Calculated properties

compound	symmetry	case	theory	remark	result	lab value
RbLiTeCl6 (11-20) surface	P312, no. 149	6.6 Å thick film	optB88-vdW	-	valence band maximum below the vacuum level 6.63 eV	-
ScPd7As2 (100) surface	I4/mmm, no. 139	4.0 Å thick film	r2SCAN meta-GGA	-	work function Φ 4.44 eV	-
Hf10Ga6N (11-20) surface	P-31m, no. 162	7.9 Å thick film	HSE06 hybrid DFT	doubtful: it includes the strain energy of another functional's geometry	E_surf 2.16 J/m²	-
Li2UN2	P-3m1, no. 164	carbon incorporated on the nitrogen sublattice, 1 of 18 replaced	PET-OMat-S (machine-learned potential)	-	ΔE_sub 2.19 eV	-
Sc3NiGa3Si2	P31m	neutral Ni-on-Si antisite, 27-atom cell, from the pure elements	DFT (PBEsol)	-	E_form -0.19 eV	-
SnGeTe2	C2	neutral Sn vacancy (site 3 of 3), 36-atom cell	HSE06 hybrid DFT	-	computed max. energy gap near EF 0.576 eV; computed HOMO-LUMO energy gap ΔEHL 0.000 eV	-
Sn8Si4Ge11N	Amm2, no. 38	-	r2SCAN meta-GGA	-	cell length a 12.33 angstrom; b-axis length 7.985 angstrom; cell parameter along the c axis 12.33 angstrom	-
HfTiZn2	P4/mmm, no. 123	-	SCAN+rVV10	-	computed HOMO-LUMO energy gap ΔEHL 0.000 eV	-
Sc4CSe3	Cmmm, no. 65	neutral carbon-site vacancy, supercell of 32 atoms	rev-vdW-DF2	-	density of states N(E) averaged over approximately EF ± 0.4 eV 0.431 states/eV per atom	-
AgSbS2	Pnma	-	r2SCAN50+SOC	-	computed max. energy gap near EF 4.088 eV; computed HOMO-LUMO energy gap ΔEHL 4.088 eV	AgSbS2 (miargyrite, monoclinic, Cc): band gap 1.72 eV (powder, diffuse reflectance spectroscopy)
Al6PAs5	P-4m2	neutral Al vacancy (site 3 of 3), 48-atom cell, from the pure elements	DFT (PBEsol)	doubtful: the cell, or its vacuum, may be too small for this result	E_form 3.43 eV	-
NbSn3S7Se	P3m1, no. 156	tellurium incorporated on the selenium sublattice, 1 of 4 replaced	vdW-DF-cx	-	density of states N(E) averaged over approximately EF ± 0.4 eV 0.202 states/eV per atom	-
Y4AlS3	Cmmm, no. 65	gallium incorporated on the aluminum sublattice, 1 of 4 replaced	DFT (PBEsol)	-	density of states N(E) averaged over approximately EF ± 0.4 eV 0.377 states/eV per atom	-
BaCa3Pd (100) surface	I4mm, no. 107	11.4 Å thick film	r2SCAN meta-GGA	-	E_surf 0.47 J/m²	-
AlSiO3	P-31m	(10-10) surface, 8.2 Å film	HISS	-	computed bandgap energy 5.75 eV	-
Si3Ge2Sn	Cm, no. 8	arsenic incorporated on the germanium sublattice (next to 1 Ge, 1 Si and 2 Sn), 1 of 12 replaced	HSE06 hybrid DFT	-	computed max. energy gap near EF 0.682 eV; computed HOMO-LUMO energy gap ΔEHL 0.000 eV	-